First-principles data

We ran PBEsol on BaGeP₂ (space group I4̄2d) and found that its second-order elastic constant C13 is 29.38 GPa, its second-order elastic constant C33 is 53.52 GPa, its second-order elastic constant C44 is 19.61 GPa, its Poisson's ratio (Voigt–Reuss–Hill average) is 0.298, its speed of sound (longitudinal, polycrystalline) is 4.286 km/s and its isotropic aggregate V_S is 2.297 km/s.
When LiKHgTe (space group F4̄3m) is calculated with PET-OMat-S (machine-learned potential) (remark: doubtful: the cell is unstable against strain in DFT), the second-order elastic constant C11 is 35.92 GPa, the second-order elastic constant C12 is 9.73 GPa and the second-order elastic constant C44 is -43.50 GPa.
When VW (space group Pm3̄m) is calculated with HSE06, the electronic DOS in a window of about ±0.2 eV centered on the Fermi energy is 0.707 states/eV per atom and the avg. Fermi velocity v_F is 6.595 10⁵ m/s.
We ran HSE06 on LaAuSb₂ (space group P4/nmm) and found that its lowest zone-center optical phonon frequency (negative if imaginary) is 24.54 cm^-1.
We ran v2-sregTM on Ge₅SSe₃Te (space group R3m) ((0001) in-plane biaxial strain of -0.5%) and found that its calculated smallest valence-to-conduction band gap at the same k-point is 0.671 eV.
We ran PBEsol on In₃SbSe₂ (space group I4/mmm) (uniaxially strained by +2.4% along [110], zero transverse strain) and found that its average nearest-neighbor distance is 2.834 Å, its shortest In nearest-neighbour distance is 2.772 Å and its d_max from In to its first coordination shell is 3.029 Å.
We ran LDA on InAl₂NP₂ (space group Imm2) ((001) in-plane biaxial strain of -1.5%) and found that its E_strain is 3.448 meV/atom and its average in-plane stress (tensile positive) is -2.044 GPa.
We ran rVV10 on ZnAsS₃ (space group C2/m) ((001) in-plane biaxial strain of +1%) and found that its mean atomic volume is 21.9 Å3/atom.
We ran PBEsol on Sr₂ScBiO₆ (space group R3̄) and found that its lowest zone-center optical phonon frequency (negative if imaginary) is -41.37 cm^-1, its average high-frequency dielectric constant is 4.913, its direction-averaged n(0) is 2.217 and its birefringence n_∥ − n_⊥ relative to the optic axis is -0.023.
We ran HSE06+D3(BJ) on InGaBr₆ (space group C2) and found that its mean atomic volume is 28.5 Å3/atom.
When CsPbSe₃ (space group P1̄) is calculated with HSE06, the calculated band gap is 1.30 eV.
When Ba2GeO4 (space group I4/mmm) (-1% uniaxial strain along [001]) is calculated with r2SCAN, the E_strain is 0.664 meV/atom and the uniaxial normal stress (compression negative) is -1.457 GPa.
When ZrNbAs (space group I4/mmm) ((001) in-plane biaxial strain of +1.6%) is calculated with r2SCAN (remark: without LO-TO splitting), the top zone-centre optical mode is 267 cm^-1.
When cotunnite-type cadmium fluoride is calculated with PET-MAD-S 1.6 (machine-learned potential), the mean atomic volume is 12.0 Å3/atom. In the lab, CdF2 (Fm-3m) shows a volume of 13.03 Å³/atom (diffraction).
We ran MACE-MPA-0 (machine-learned potential) on Gd₃HfO (space group P4̄m2) and found that its isotropic shear modulus μ (Hill approximation) is 42.00 GPa, its Young's modulus E in the Hill approximation is 108.7 GPa, its highest Γ-point phonon frequency of the simulation cell is 354.5 cm^-1, its Poisson's ratio (Voigt–Reuss–Hill average) is 0.294, its speed of sound (longitudinal, polycrystalline) is 3.883 km/s and its isotropic aggregate V_S is 2.096 km/s.
When CaLaIrZn (space group Amm2) is calculated with r2SCAN, the E_f is -0.53 eV atom⁻¹.
When half-Heusler TiIrAs (space group F-43m) is calculated with mBJ (remark: doubtful), the conduction-band effective mass is 0.63 m_0.
We ran rev-vdW-DF2 on AuPd₂Al₄ (space group Cmmm) and found that its electronic DOS in a window of about ±0.2 eV centered on the Fermi energy is 0.288 states/eV per atom.
When TaMoB₂ (space group C2) is calculated with r2SCAN+SOC, the electronic DOS in a window of about ±0.4 eV centered on the Fermi energy is 0.339 states/eV per atom.
We ran HSE06 on HgTlInSnBr4 (space group Cm) and found that its calculated smallest valence-to-conduction band gap at the same k-point is 2.486 eV.
When CrMo₂Pd₆Zn₃ (space group Cmmm) is calculated with r2SCAN (remark: not the ground state), the mean atomic volume is 14.5 Å3/atom.
When MgCd₅ (space group P6̄2m) is calculated with r2SCAN, the 300 K lattice-scattering resistivity in the basal plane is 13.91 μΩ·cm, the 300 K lattice-scattering resistivity along c is 10.83 μΩ·cm, the electron-phonon coupling constant λ is 0.464 and the electron mean free path λ (300 K) is 12.02 nm.
We ran optB88-vdW on Cd2MgBeS2Se2 (space group Pm) (remark: doubtful: it includes the strain energy of another functional's geometry) and found that its E_f is -0.92 eV atom⁻¹.
When Rh₂InSn₃ (space group Fmm2) is calculated with rev-vdW-DF2 (remark: doubtful: it includes the strain energy of another functional's geometry), the E_f is -0.25 eV atom⁻¹.